Calculated properties

Compound, Symmetry, Case, Functional, Remark, Result, observed
Ni4Cu3Zn, I4/mmm, "(100) facet, 5.9 Å film", r2SCAN+rVV10, doubtful, average DOS within approximately ±0.2 eV of the Fermi level 1.387 states/eV per atom, -
L21 Co2FeAl, -, "gallium replacing aluminum (Ga_Al), 1 in 8", SevenNet-l3i5 (machine-learned potential), -, substitutional energy 0.60 eV, -
CaLa2P, R-3m, "(11-20) surface, 4.0 Å film", PBEsol, -, E_vac − E_F 2.66 eV, -
LaMo11Ir4, P1, far pair, optB88-vdW, "doubtful: the cells may differ in a second way, such as a distortion that only some of them made, so their differences needn't come from the stated change", average DOS within approximately ±0.4 eV of the Fermi level 1.019 states/eV per atom, -
Sn4PtS9Se, P3m1, "neutral tin-on-sulfur antisite defect (Sn_S) (site 5 of 9), 45-atom cell, from the pure elements", optB88-vdW, doubtful: it includes the strain energy of another functional's geometry, energy of formation 1.44 eV, -
VWCr2, Fm-3m, "(110) facet, 6.2 Å film", r2SCAN, -, E_vac − E_F 4.87 eV, -
LuScHfO5, Cmc21, "chlorine replacing oxygen (Cl_O) (site 2 of 5), 1 in 20", HSE06, doubtful: two programs disagree under PBEsol, substitutional energy 4.93 eV, -
ZrCl2I2, P2/c, "neutral iodine-site vacancy (V_I), 30-atom cell", HSEsol, -, calculated energy separation between the highest filled and lowest empty states 1.473 eV; total spin moment per cell 1 μ_B; largest single-site spin moment (m_max) 0.402 μ_B, -
ScRuGa3, Pm-3m, "cadmium replacing gallium (Cd_Ga) (14-fold site), 1 in 18", r2SCAN+D3(BJ)-ATM, -, average DOS within approximately ±0.4 eV of the Fermi level 0.350 states/eV per atom, -
TiPt2S2Se4, P-3m1, "phosphorus replacing selenium (P_Se) (site 1 of 2), 1 in 16", PET-MAD-S 1.6 (machine-learned potential), doubtful: it includes the strain energy of another functional's geometry, substitutional energy 0.83 eV, -
Nb2MoSe2Te4, P3m1, -, r2SCAN+rVV10, -, length of lattice vector a 3.538 Å; c-axis lattice parameter 21.33 Å, -
CrPS3Te, -, free-standing 2D crystal, PBEsol+DMFT, -, largest paramagnetic-state d-shell local moment at long times 3.111 μ_B; largest instantaneous d-shell magnetic moment 3.336 μ_B, -
Fe2Co, Fmmm, "(001) surface, 11.9 Å film", r2SCAN, -, average DOS within approximately ±0.2 eV of the Fermi level 0.553 states/eV per atom; spin polarisation near the Fermi level -53.78 %; largest single-site spin moment (m_max) 2.855 μ_B, -
NiAu5In4, C2/m, -, r2SCAN, -, shortest interatomic contact 2.637 Å, -
Mo3Co, Pm-3n, -, r2SCAN, -, density ρ 9.919 g/cc; average nearest-neighbour interatomic distance 2.511 Å; length of lattice vector a 4.879 Å; Co–neighbour distance averaged over the 12 closest atoms 2.727 Å, -
ordered Hf0.75Zr0.25O2, I-42m, -, r2SCAN, -, density ρ 9.469 g/cc; average nearest-neighbour interatomic distance 2.052 Å; length of lattice vector a 5.051 Å; c-axis lattice parameter 10.38 Å; Hf–neighbour distance averaged over the 4 closest atoms 2.050 Å; Zr–neighbour distance averaged over the 4 closest atoms 2.078 Å, -
NdNi2Sb2, P4/nmm, -, r2SCAN, -, average DOS within approximately ±0.2 eV of the Fermi level 1.397 states/eV per atom; spin polarisation near the Fermi level 66.39 %; largest single-site spin moment (m_max) 2.998 μ_B, -
ordered In0.125Ga0.375Al0.5Sb0.125As0.875, P1, -, PBEsol, -, cell volume per atom 24.2 A^3/atom, -
ordered Cd0.8Hg0.2S0.6Te0.4, Cm, "neutral mercury-on-cadmium antisite defect (Hg_Cd) (next to 3 S and 1 Te), 30-atom cell", r2SCAN, -, average outward breathing displacement of the defect's nearest neighbours 0.022 Å; largest host-atom relaxation distance 0.052 Å, -
gallium(III) selenide (Ga2Se3), I41md, "neutral selenium-site vacancy (V_Se) (3-fold site), 40-atom cell", LDA, -, calculated largest gap near E_F 1.317 eV; calculated energy separation between the highest filled and lowest empty states 1.317 eV, undoped Ga2Se3 (phase not stated): band gap 2.0 eV
ordered TaSe1.5S1.5, Pm, -, rev-vdW-DF2, -, cell volume per atom 20.3 A^3/atom, -
Y5InTe4, I4/m, -, HISS, -, average DOS within approximately ±0.2 eV of the Fermi level 0.323 states/eV per atom, -
Li2OsCl6, R-3, -, r2SCAN, doubtful: it includes the strain energy of another functional's geometry, E_form -1.27 eV atom⁻¹, -
TiCu8, I4/mmm, -, PBEsol, without LO-TO splitting, top zone-centre optical mode 270 cm^-1, -
CeTeCl, P4/nmm, "(100) facet, 6.6 Å film", PBEsol+SOC, -, net magnetization 0.32 Bohr magnetons per atom, -
Pd2AuCu2, C2/m, "(001) facet, 8.6 Å film", WC, doubtful: it includes the strain energy of another functional's geometry, γ_surf 2.00 J/m2, -
Cd5ZnSe6, P3m1, "neutral selenium-site vacancy (V_Se) (site 6 of 6), 36-atom cell", HSE06, -, calculated largest gap near E_F 1.457 eV; calculated energy separation between the highest filled and lowest empty states 1.457 eV, -
Mg2ZnSi, -, "film, in (010) orientation,, about 8 Å thick (on the ordered crystal's own axes), with Ca for the outermost Mg", AM05, -, calculated band gap 0.00 eV, -
WC-type tantalum nitride, -, -, LAK, -, cell volume per atom 11.1 A^3/atom, volume 10.78 Å³/atom (diffraction)
Na2AgPO4, I-42m, -, BLYP, -, orientationally averaged effective hole mass (harmonic average) 1.711 m0, -
Ge3C4, Cm, "phosphorus replacing germanium (P_Ge) (site 4 of 6), 1 in 18", r2SCAN, -, average DOS within approximately ±0.4 eV of the Fermi level 0.144 states/eV per atom, -
quadruple perovskite CaCu3Mn4O12, Im-3, "bismuth replacing manganese (Bi_Mn), 1 in 8", r2SCAN, -, length of lattice vector a 7.326 Å; average nearest-neighbor distance at the 6-coordinate dopant site 2.075 Å; change in average atomic volume 4.679 %, -